ScInS2 in No. 194, +0.5% biaxial strain parallel to (10-10) by MGGAC -> direction-averaged hole mass m_h (harmonic mean) 0.335 m_0
Mn2CoAl in F-43m, +0.75% biaxial strain in the (110) plane by HSE06 -> magnetic moment 2.02 μ_B/atom; vs observed: unstrained Mn2CoAl (F-43m): saturation moment per atom 0.4875 μB (polycrystal, 5 K, SQUID)
Al, +2.25% shear, axes [001] and [110] by r2SCAN -> ⟨d_NN⟩ 2.802 Å, minimum first-shell coordination distance d_min of Al 2.802 Å, first-shell Al bond distance (max.) 2.847 Å
MnPt10 in C2/m by MS-B86bl -> electronic DOS in a window of about ±0.4 eV centered on the Fermi energy 1.141 states/eV per atom, spin polarization near the Fermi level 11.29 %, maximum site-projected spin moment 3.899 μ_B
Ca2Ta2O7 in Fd-3m, +1% uniaxial strain along [110] by PBEsol -> CBM effective mass 0.69 m_0
Nb5W2 in No. 139 by PET-OMat-S (machine-learned potential) -> lowest zone-center optical phonon frequency (negative if imaginary) 49.97 1/cm
SrCuMnGe2 in No. 5 by PBEsol (remark: not the ground state) -> theoretical density 6.429 g cm⁻³, ⟨d_NN⟩ 2.578 Å, unit-cell parameter a 5.837 Å, lattice parameter b 17.73 Å, cell parameter along the c axis 6.009 Å, β (conventional cell) 118.9 °
CoVAl in No. 107 by PBEsol -> C13 157.4 GPa, C33 230.1 GPa, C44 148.5 GPa, isotropic Poisson ratio (VRH) 0.280, longitudinal acoustic velocity (polycrystalline average) 7.102 km/s, v_t (polycrystal) 3.924 km/s
Al2TaC2 in C2/m, Immm order by PET-OMAD-S (machine-learned potential) -> volume 11.9 A^3/atom
HoCsSe2 in No. 166 by PET-OMat-S (machine-learned potential) -> bulk modulus B_0 35 GPa
ScCoBC in Pm, Pm order with 100% unlike pairs by MACE-MPA-0 (machine-learned potential) -> bulk modulus B_0 155 GPa
hcp Rb in P63/mmc by LDA -> volume 78.2 A^3/atom; vs observed: Rb (Im-3m): volume 88.37 Å³/atom (77 K, diffraction)
NaAg2InCl6 in No. 146 by r2SCAN (remark: doubtful) -> direction-averaged hole mass m_h (harmonic mean) 2.664 m_0
6H-ZnS, under uniaxial strain of -3% in the [11-20] direction by PBEsol -> direction-averaged hole mass m_h (harmonic mean) 0.417 m_0, E_strain 5.462 meV per atom, σ (uniaxial, tension positive) -2.978 GPa; vs observed: unstrained ZnS (phase not stated): hole mass 0.59 m_e
VWSi2C4 in P3m1, on the lattice of NbWSi2C4 by WC -> electronic DOS in a window of about ±0.2 eV centered on the Fermi energy 0.350 states/eV per atom
Co2N in No. 58 by PBEsol+DMFT -> largest paramagnetic-state d-shell local moment at long times 0.301 μ_B, largest instantaneous d-electron local moment 1.552 μ_B, m*/m_band 1.646
La2ScAlO6 in No. 87, in the La2LuAlO6 lattice by HSE06+BSE -> reflectance R at λ = 589 nm 13.02 %, n at 589 nm 2.129
Pb5S2Se2Te in No. 12 by LDA (remark: doubtful) -> CBM effective mass 0.12 m_0
Sc2FeAl4Sn2 in No. 139 by HSEsol -> calculated E_g 0.00 eV
V2CrCu in No. 123 by PET-OMat-S (machine-learned potential) (remark: without LO-TO splitting) -> maximum zone-center phonon frequency (no LO-TO splitting) 316 1/cm
Ag2Ga2SSe3 in No. 1 by PBEsol -> volume 23.3 A^3/atom
Ru3RhCo6 in No. 156, [1-100] axis strained by +4.5%, remaining dimensions unchanged by HSE06 -> magnetic moment 1.54 μ_B/atom
KRuO3 in No. 148, +3% biaxial strain parallel to (0001) by r2SCAN -> mean in-plane stress (negative in compression) 8.165 GPa
CdHg3Zn4S8 in P3m1 by r2SCANh -> volume 22.5 A^3/atom